First-principles data

| Formula | Symmetry | Case | Method | Remark | Result | measured |
|---|---|---|---|---|---|---|
| trigonal AlGa5As4Sb2 | P3m1 | Bi substitutional on Sb (next to 4 Ga), 1 in every 8 substituted | DFT-r2SCAN | - | lattice constant a 4.116 Å; lattice constant c 20.38 Å; mean distance from the doped site to its 4 nearest neighbours 2.657 Å; change in volume per atom 0.496 % | - |
| orthorhombic intermetallic BaAg5Ga2 | Immm | - | PET-OMAD-S (machine-learned potential) | - | shear modulus (Hill average) 20.22 GPa; Young's modulus (Hill average) 55.07 GPa; Poisson's ratio (Hill average) 0.362; longitudinal speed of sound in a polycrystal 3.359 km/s; transverse speed of sound in a polycrystal 1.564 km/s; elastic Debye temperature 191.6 K | - |
| AuCu3-type Pd3Y | - | - | MS1 | doubtful: it includes the strain energy of another functional's geometry | formation energy -0.86 eV/atom | formation enthalpy -316 kJ/mol, or -0.8188 eV/atom (direct synthesis calorimetry) |
| tetragonal intermetallic Ru4FeIr4 | I4/mmm | (101) surface, 10.2 Å slab | PBEsol+DMFT | - | largest lasting moment of a d shell in the paramagnet 1.956 μB; largest instantaneous moment of a d shell 2.485 μB; mass enhancement of the quasiparticles 1.882 | - |
| A15 Mo3Ge | Pm-3n | Rh substitutional on Mo, 1 in every 24 substituted | r2SCAN-L | - | density of states within about 0.4 eV of the Fermi level 0.569 states/eV per atom | - |
| cubic titanium telluride (Ti3Te) | Pm-3m | - | r2SCAN+SOC | - | calculated band gap 0.00 eV | - |
| monoclinic strontium gallium oxide (SrGa4O7) | C2/c | Ti substitutional on Ga (site 1 of 2), 1 in every 8 substituted | DFT-PBEsol | - | substitution energy -1.95 eV | - |
| tetragonal intermetallic MnCu3Al4 | P4/mmm | neutral Mn antisite on the Cu site (next to 8 Al and 6 Cu), calculated in a cell of 32 atoms | DFT-r2SCAN | - | mean outward shift of the defect site's first shell of neighbours -0.018 Å; largest shift of a host atom 0.042 Å | - |
| cubic Laves phase Co2Y | - | Zr substitutional on Y, 1 in every 8 substituted | DFT-r2SCAN | - | density of states within about 0.4 eV of the Fermi level 0.819 states/eV per atom; spin polarisation near the Fermi level -51.80 %; net spin moment of the cell 15.47 μB; largest spin moment on one atom 1.378 μB | - |
| rhombohedral MoSSe | R3m | - | r2SCAN+D3(BJ)+SOC | - | volume 19.1 Å³/atom | - |
| rhombohedral intermetallic BaRh2Zn | R3m | (11-20) surface, 8.7 Å slab | DFT-r2SCAN | - | mean distance to the nearest neighbour 2.622 Å; distance between the film's outermost nuclei 6.944 Å; shortest distance between two atoms 2.464 Å | - |
| monoclinic Ga3InAsSb3 | Cm | (010) surface, 5.5 Å slab | DFT-HSE06 | doubtful | work function 4.50 eV | - |
| tetragonal intermetallic LaAg3Al | I4mm | (100) surface, 6.4 Å slab | DFT-PBEsol | - | work function 3.51 eV | - |
| tetragonal yttrium bismuth oxide (Y2BiO2) | I4/mmm | - | WC | - | density of states within about 0.4 eV of the Fermi level 0.123 states/eV per atom | - |
| orthorhombic ordered Ge0.5Si0.5O2 | Cmmm | (010) surface, 6.1 Å slab | GW (G0W0 from r2SCAN) | - | calculated smallest direct gap 6.150 eV | - |
| orthorhombic cesium platinum phosphide (Cs2PtP2) | Cmcm | neutral Cs vacancy (14-fold site), relative to the pure elements, supercell of 30 atoms | r2SCAN+D3(BJ) | doubtful: it includes the strain energy of another functional's geometry | formation energy 1.89 eV | - |
| Ti2IrRh9 | P4/mmm | neutral Rh vacancy (site 2 of 4), 48-atom cell | DFT-r2SCAN | - | density of states within about 0.4 eV of the Fermi level 0.911 states/eV per atom | - |
| SrIrCoSi2 | I-4m2 | - | OFR2 | - | density of states within about 0.2 eV of the Fermi level 0.322 states/eV per atom | - |
| tetragonal intermetallic Co3Pt2Ni3 | P-4m2 | neutral Pt antisite on the Co site (next to 2 Co, 6 Ni and 4 Pt), calculated in a cell of 32 atoms | r2SCAN+rVV10 | - | density of states within about 0.4 eV of the Fermi level 0.839 states/eV per atom; spin polarisation near the Fermi level -65.22 %; net spin moment of the cell 35.1 μB; largest spin moment on one atom 2.148 μB | - |
| monoclinic HfAg2RbCsSe4 | P2 | neutral Cs vacancy, relative to the pure elements, supercell of 36 atoms | r2SCAN+D3(BJ) | - | formation energy 3.69 eV | - |
| monoclinic strontium magnesium oxide (SrMg5O6) | C2/m | - | DFT-PBEsol | - | formation energy -2.68 eV/atom | - |
| Rb4Au2O | C2/m | neutral Rb vacancy (16-fold site), 35-atom cell, from the pure elements | DFT-PBEsol | - | formation energy 1.63 eV | - |
| Ga4TeSeS2 | - | Br substituting for Se in a sheet, 1 in 4 | DFT-HSE06 | doubtful | work function 3.50 eV | - |
| NiAs-type cobalt monoantimonide | - | Bi substitutional on Sb, 1 in every 16 substituted | r2SCAN-L | doubtful: it includes the strain energy of another functional's geometry | substitution energy 0.80 eV | - |
| Sb2S3 | - | neutral S vacancy (3-fold site) in a sheet, 30-atom cell | HSE06@PBE | doubtful | ionization potential 5.37 eV | - |
| orthorhombic CN | Pnnm | B substitutional on N, 1 in every 16 substituted | DFT-PBEsol | - | calculated gap between filled and empty levels 1.235 eV | - |
| hexagonal tungsten dinitride | P6422 | (10-11) surface, 11.9 Å slab | optB88-vdW | doubtful: the gap is so narrow that the bands may be crossed or inverted | calculated band gap 0.02 eV | - |
| hexagonal intermetallic Sc3Pd2In4 | P-6 | neutral Sc antisite on the In site (9-fold site), calculated in a cell of 27 atoms | DFT-HSE06 | - | density of states within about 0.4 eV of the Fermi level 0.379 states/eV per atom | - |
| δ′-strontium metasilicate | - | Ga substitutional on Si (site 1 of 2), 1 in every 8 substituted | r2SCAN+D4 | - | net spin moment of the cell 1 μB; largest spin moment on one atom 0.572 μB | - |
| orthorhombic ordered Al0.75In1.25O3 | Imm2 | - | DFT-HSE06 | - | density 6.046 g/cm³; mean distance to the nearest neighbour 1.979 Å; lattice constant a 3.244 Å; lattice constant b 24.25 Å; lattice constant c 5.914 Å; mean distance from Al to its 5 nearest neighbours 1.975 Å | - |
| trigonal discandium carbide | P-3m1 | Pb substitutional on Sc, 1 in every 18 substituted | r2SCAN+SOC | - | substitution energy 1.74 eV | - |
| tetragonal hafnium dioxide | P42/nmc | Co substitutional on Hf, x_Co = 25% | DFT-PBEsol | - | net spin moment of the cell 4.921 μB; largest spin moment on one atom 2.975 μB | - |